| crystal | symmetry | case | method | remark | result | measured |
|---|---|---|---|---|---|---|
| Ge4Sn | I-4m2 | - | MS2 | - | density of states within about 0.2 eV of the Fermi level 0.025 states/eV per atom | - |
| Pd3NiGe4 | Pm, monoclinic | - | RPBE | - | volume 16.3 Å³ per atom | - |
| TaW2MoN4 | Amm2, orthorhombic | - | r2SCAN meta-GGA | - | density of states within about 0.2 eV of the Fermi level 0.422 states/eV per atom | - |
| SnPb2SeTe2 | Imm2, orthorhombic | - | HSE06@PBE | - | calculated smallest direct gap 0.967 eV | - |
| GeBi2Se2Te2 | Imm2, orthorhombic | - | MACE-MPA-0 (machine-learned potential) | - | lowest optical phonon at the zone centre (negative if imaginary) -111.2 cm⁻¹ | - |
| SiO2 | P1 | - | DFT (PBE) | - | mean electron effective mass 1.76 electron masses | SiO2 (amorphous): electron mass 0.5 m_e (film, tunnelling effective mass, thermally grown thin oxide, Fowler-Nordheim tunnelling) |
| NiAs-type CrTe | P63/mmc | -1% biaxial strain in the (0001) plane | DFT (PBEsol) | not the ground state | net magnetic moment 0.00 μB per atom | unstrained CrTe (NiAs-type hexagonal, P63/mmc): saturation moment per atom 1.15 μB (2 K, vibrating sample magnetometry) |
| InGaZnO4 | R3m | +0.75% biaxial strain in the (0001) plane | r2SCAN meta-GGA | - | hole mass (harmonic mean over directions) 1.167 m_e | - |
| NaMgBO3 | C2/c, monoclinic | - | PBEsol+D3(BJ) | doubtful: it includes the strain energy of another functional's geometry | formation energy -2.51 eV per atom | - |
| LiMg7 | P-6m2 | -0.5% biaxial strain in the (0001) plane | CHGNet 0.3.0 (machine-learned potential) | - | lowest optical phonon at the zone centre (negative if imaginary) 60.76 cm⁻¹ | - |
| PtSiCSn | P3m1, trigonal | at 3 GPa | rev-vdW-DF2 | - | density of states within about 0.2 eV of the Fermi level 0.375 states/eV per atom | - |
| Sr2ZrTiO6 | P4/mmm, tetragonal | - | HSEsol | - | calculated smallest direct gap 3.672 eV | - |
| Sn2GeSi | R3m, rhombohedral | - | LAK | - | density of states within about 0.2 eV of the Fermi level 0.134 states/eV per atom | - |
| CaF2 | Fm-3m, cubic | -1% biaxial strain in the (001) plane | HSE06@PBE | - | calculated smallest direct gap 9.537 eV | unstrained CaF2 (Fm-3m): smallest direct gap 12.1 eV (far-UV reflectance) |
| Na2Cu4S3 | C2/m, monoclinic | -1.2% biaxial strain in the (010) plane | SevenNet-0 (machine-learned potential) | - | energy relative to the unstrained cell 1.092 meV/atom; mean in-plane stress, positive in tension -0.859 GPa | - |
| Sr2TiMnO6 | Fm-3m, cubic | - | DFT-LDA | not the ground state; doubtful | mean electron effective mass 0.53 electron masses | - |
| geikielite (MgTiO3) | R-3, rhombohedral | -3% uniaxial strain along [11-20], other dimensions held | DFT (PBE) | - | calculated smallest direct gap 3.623 eV | unstrained MgTiO3 (R-3): band gap 3.7 eV (298 K) |
| InGa2PAs2 | P3m1 | +3% uniaxial strain along [11-20] | r2SCAN meta-GGA | - | energy relative to the unstrained cell 6.628 meV/atom; uniaxial stress, positive in tension 2.922 GPa | - |
| PbGe3Se4 | Cm, monoclinic | -1% biaxial strain in the (010) plane | HSE06 hybrid DFT | - | calculated smallest direct gap 0.524 eV | - |
| TlFeTiO4 | Pnma, orthorhombic | - | r2SCAN meta-GGA | - | largest spin moment on one atom 4.090 μB | - |
| TiWO5 | Amm2 | +1.5% biaxial strain in the (100) plane | DFT-LDA | - | volume 13.0 Å³ per atom | - |
| MgCu2-type Ni2Y | - | - | PET-OMat-S (machine-learned potential) | - | bulk modulus 117 GPa | - |
| SiC | P63/mmc | - | PET-OMat-S (machine-learned potential) | - | energy relative to the P3m1 structure 787.0 meV/atom | - |
| Mg2AsI | R3m, rhombohedral | on the lattice of Mg2AsBr | PET-OMat-S+D3(BJ) (machine-learned potential) | - | lowest optical phonon at the zone centre (negative if imaginary) 42.85 cm⁻¹ | - |
| LaVS4 | P2/m, monoclinic | - | r²SCAN+D3(BJ)-ATM | - | density of states within about 0.2 eV of the Fermi level 0.182 states/eV per atom; spin polarisation near the Fermi level 78.97 %; largest spin moment on one atom 1.570 μB | - |
| LaPb2NbO6 | Pmm2 | - | DFT (PBEsol) | - | formation energy -2.26 eV per atom | - |
| CuPt-ordered InGaSb2 | R3m | +1% uniaxial strain along [0001] | PET-OMAD-S (machine-learned potential) | - | energy relative to the unstrained cell 0.785 meV/atom; uniaxial stress, positive in tension 0.769 GPa | - |
| Ag | Fm-3m, cubic | at 3 GPa | DFT (PBEsol) | - | density of states within about 0.2 eV of the Fermi level 0.258 states/eV per atom; mean Fermi velocity 14.33 10⁵ m/s; melting point 1357 K | Ag (Fm-3m) at ambient pressure: melting point 961 °C (99.9% pure) |
| MnFe2Pd4Pt5 | Pmm2, orthorhombic | -1% uniaxial strain along [010] | r2SCAN meta-GGA | - | net magnetic moment 1.17 μB per atom | - |
| CaAl2Si2-type BaCd2As2 | - | - | HSE06 hybrid DFT | - | calculated band gap 0.87 eV | band gap 0.73 eV (powder, photoluminescence) |
| Pb2ZrGeO6 | Amm2, orthorhombic | - | DFT (PBEsol) | - | transverse speed of sound in a polycrystal 2.235 km/s; elastic Debye temperature 313.2 K | - |
| CSi2 | P3m1 | - | PET-OMat-S (machine-learned potential) | - | shear modulus (Hill average) 74.58 GPa; Young's modulus (Hill average) 187.8 GPa; elastic constant C11 205.8 GPa; elastic constant C12 37.64 GPa; elastic constant C13 109.8 GPa; elastic constant C33 324.9 GPa | - |